Crystal; Symmetry; System; Theory; Calculated energy gap [eV]; experiment
orthorhombic CaPtH4 (calcium platinum hydride); Immm; -; HSE06 hybrid DFT; 1.9; -
cubic intermetallic HfTiRu2; Fm-3m; -; PBEsol+SOC; 0.0; -
orthorhombic HfSe2 (hafnium selenide); Fddd; -; HSE06 hybrid DFT; 1.1; HfSe2 (1T octahedral layered, P-3m1): band gap = 1.13 eV
tetragonal intermetallic FeCo2Pd; P4mm; -; WC; 0.0; -
ε-Bi2O3; -; -; HSE06 hybrid DFT; 3.3; Bi2O3 (phase not stated): band gap = 2.8 eV (300 K, direct)
Cr3Ge; Pm-3n; -1% biaxial strain in the (001) plane; r2SCAN meta-GGA; 0.0; unstrained Cr3Ge (A15, Pm-3n): band gap = 0 eV (a metal, no gap)
chalcopyrite AgInS2; I-42d; +4.5% shear strain between [100] and [001]; B3LYP; 1.7; unstrained AgInS2 (chalcopyrite, I-42d): band gap = 1.9 eV
orthorhombic Ca4NPTe; Cmcm; -; r²SCAN+rVV10; 1.0; -
Sr2TiNbO6; I4/m; +3% uniaxial strain along [110], other dimensions held; HSEsol; 0.0; -
GaSe; C2/m; -; r²SCANh; 1.8; GaSe (phase not stated): band gap = 2.02 eV
tetragonal Y2SiMoO8; I-4; -; GGA-PBEsol; 2.4; -
monoclinic MgCd2SeSTe; Cm; +3% biaxial strain in the (001) plane, other dimensions held; HSE06 hybrid DFT; 1.8; -
RuPtP; F-43m; -; HSE12; 0.0; -
orthorhombic LaGeNO2; Imma; -; DD-r²SCANH; 2.3; -
monoclinic CdHgZn2S4 (cadmium mercury zinc sulfide); Cm; +0.75% uniaxial strain along [010]; evGW0@r²SCAN; 2.2; -
Rb4AuI3; Cmmm; at 2 GPa; HSE06 hybrid DFT; 3.9; -